Computed values

1. Sn3TeSe8, sheet: LDA ionization potential 5.66 eV
2. Ni$_2$Pd$_9$Te (P4/mmm), Mn dopant on a Pd site (site 2 of 4), 1 of 18 replaced: PET-OMat-S (machine-learned potential) substitution energy -0.88 eV
3. wolframite indium tantalate (P2/c), Zn dopant on an In site, 12.5% Zn-doped: r2SCAN total spin magnetic moment of the cell 0.997 μ_B, maximum spin magnetic moment on a single atom 0.123 μ_B
4. AsPd$_2$Se (P2$_1$/c), (001) surface, 5.7 Å slab: MACE-MPA-0 (machine-learned potential) specific surface energy 0.61 J m-2
5. Mg5La6Ag (Cmmm), (100) surface, 8.2 Å film: r2SCAN+SOC electronic density of states near the Fermi level (within about 0.2 eV) 1.056 states/eV per atom
6. AsCa$_4$ClS$_2$ (I4/mmm), Si dopant on an As site, 1 of 4 replaced: r2SCAN (remark: doubtful) maximum spin magnetic moment on a single atom 0.443 μ_B
7. BaPd2Cu3 (P6/mmm): HSE06 electronic density of states near the Fermi level (within about 0.4 eV) 0.241 states/eV per atom
8. IrIn6Se2S (P1): SG4 electronic density of states near the Fermi level (within about 0.4 eV) 0.235 states/eV per atom
9. Zr4GeC2As (P-6m2), (11-20) surface, 6.7 Å film: r2SCAN electronic density of states near the Fermi level (within about 0.2 eV) 0.518 states/eV per atom
10. IrNb$_2$Pd (P4/mmm), (110) surface, 7.9 Å slab: HSE06 work function Φ 4.03 eV
11. Nb$_8$Sn (I4/mmm), (100) surface, 9.8 Å slab: PBEsol electronic density of states near the Fermi level (within about 0.2 eV) 1.228 states/eV per atom
12. Ca$_2$SrZn$_2$ (Cmmm), (100) surface, 6.6 Å slab: r2SCAN specific surface energy 0.64 J m-2
13. In$_3$Pt$_2$Sr (Cmcm), (110) surface, 13.5 Å slab: SG4 (remark: doubtful: it includes the strain energy of another functional's geometry) specific surface energy 0.97 J m-2
14. AlCu$_3$Ti$_2$ (Cmmm), (100) surface, 8.3 Å slab: PBEsol work function Φ 4.32 eV
15. NbNi$_4$Ta$_3$ (I4mm): r2SCAN B$_0$ 222 GPa
16. Al$_5$As$_7$Ga$_3$P (Pm), neutral vacancy on the Al sublattice (site 2 of 5), 32-atom supercell: r2SCAN mean radial shift ⟨Δr⟩ of the defect's first neighbours (negative if inward) -0.062 Å, maximum displacement of a host atom from its unrelaxed position 0.202 Å
17. Al$_3$CoIrRh (Pmm2), neutral vacancy on the Co sublattice (site 1 of 2), 48-atom supercell: r2SCAN electronic density of states near the Fermi level (within about 0.4 eV) 0.246 states/eV per atom, spin polarisation near the Fermi level 24.74 %, maximum spin magnetic moment on a single atom 0.826 μ_B
18. D019 Ir$_3$W (P6$_3$/mmc), Mn dopant on a W site, 25% Mn-doped: PBEsol+DMFT maximum dynamically screened moment of a d shell in the paramagnetic state 3.248 μ_B, max. instantaneous d moment 3.519 μ_B
19. MoNiRu$_2$ (P4/mmm): HSEsol electronic density of states near the Fermi level (within about 0.4 eV) 0.489 states/eV per atom
20. Co2Pt7 (Fmmm), Ir substituting for Co, 1 in 6: r2SCAN electronic density of states near the Fermi level (within about 0.4 eV) 0.828 states/eV per atom, spin polarisation near the Fermi level -17.46 %, total spin magnetic moment of the cell 18.29 μ_B, maximum spin magnetic moment on a single atom 2.330 μ_B
21. InSbSn (R3m), Pt dopant on an In site (site 1 of 2), 1 of 8 replaced: HSE06 electronic density of states near the Fermi level (within about 0.4 eV) 0.322 states/eV per atom
22. CuNiRu$_2$ (P4/mmm), (110) surface, 7.2 Å slab: HSE06 (remark: doubtful: it includes the strain energy of another functional's geometry) specific surface energy 2.67 J m-2
23. Sr2Au4ZnGe3 (P-4m2), neutral Ge interstitial, 30-atom cell, from the pure elements: MS-PBEl (remark: doubtful: it includes the strain energy of another functional's geometry) E$_f$ 2.13 eV
24. RuTi$_2$W (P4/mmm), (110) surface, 4.3 Å slab: MS0 calculated band gap 0.00 eV
25. MoRu$_3$ (P6$_3$/mmc): r2SCAN electronic density of states near the Fermi level (within about 0.4 eV) 0.948 states/eV per atom, G$_H$ 172.8 GPa, Hill Young's modulus E$_H$ 439.3 GPa, elastic stiffness constant C$_{11}$ 532.6 GPa, elastic stiffness constant C$_{12}$ 215.2 GPa, elastic stiffness constant C$_{13}$ 193.9 GPa
26. ScSe$_4$Y$_4$ (I4/m): SevenNet-l3i5 (machine-learned potential) elastic stiffness constant C$_{44}$ 17.21 GPa, ν (Hill average) 0.306, longitudinal wave speed c$_L$ in a polycrystal 4.598 km/s, polycrystalline transverse sound velocity 2.431 km/s, elastic-constant Debye temperature T$_D$ 278.0 K
27. Ba2MgSbO6 (Fm-3m), neutral O interstitial, 30-atom cell, from the pure elements: LDA (remark: doubtful: it includes the strain energy of another functional's geometry) E$_f$ 0.59 eV
28. Ca3SiO (Pm-3m): BEEF-vdW V/N 21.2 A^3/atom; vs observed: Ca3SiO (Pnma): volume = 20.98 Å³/atom (diffraction)
29. MoTaW$_2$ (F$\bar{4}$3m): PET-OMat-S (machine-learned potential) (remark: without LO-TO splitting) top zone-centre optical mode 221 cm⁻¹
30. Hg$_2$MgSTe$_2$ (Cm), Cl dopant on a Te site (next to 3 Hg and 1 Mg), 1 of 12 replaced: SG4 calculated gap between the highest occupied and lowest unoccupied levels 0.000 eV
31. MgPd$_4$Sn$_2$ (R$\bar{3}$m), (0001) surface, 14.5 Å slab: PBEsol work function Φ 4.37 eV
32. aluminum diboride (P6/mmm), Cu dopant on an Al site, 1 of 8 replaced: PBEsol substitution energy 0.64 eV